Calculated properties

Within DFT-PBEsol, BiSbOSe2 in Cmc21 is found to have a formation energy of -0.59 eV per atom. NiCo in #221 was studied in r2SCAN+SOC, where its density of states within about 0.2 eV of the Fermi level equals 1.165 states/eV per atom, its largest spin moment on one atom equals 1.925 μB and its largest orbital moment on one atom, in size equals 0.080 μB. Experiment gives NiCo (alloy, Fm-3m) an ordered moment of 1.8 μB (for Co, neutron diffuse scattering). SrMgPd2Cd in I-4m2 was studied in DFT (LDA), where its formation energy equals -0.53 eV per atom. MnS₆F₂ in #12 (ε_biax = -3.6% in the (010) plane) was studied in M11 (remark: doubtful: the k-points may have missed a band edge, or a crossing of bands), where its calculated band gap equals 6.97 eV. Mn₇MgS₄Se₄ in #156 was studied in hybrid DFT (HSE06) (remark: not the ground state), where its magnetic moment equals 2.19 μB per atom. Ni₇Si in #225 (+1.2% axial strain in the [111] direction) was studied in SOGGA, where its density of states within about 0.2 eV of the Fermi level equals 1.299 states/eV per atom, its spin polarisation near the Fermi level equals -60.42 %, its largest spin moment on one atom equals 0.523 μB, its energy relative to the unstrained cell equals 1.567 meV/atom and its uniaxial stress, positive in tension equals 4.218 GPa. AlGa₄Fe in #140 was studied in DFT-PBEsol, where its volume equals 15.2 Å³ per atom. MgPbSe₂ in #26 was studied in DFT-PBEsol, where its median energy of the optical transitions equals 3.990 eV.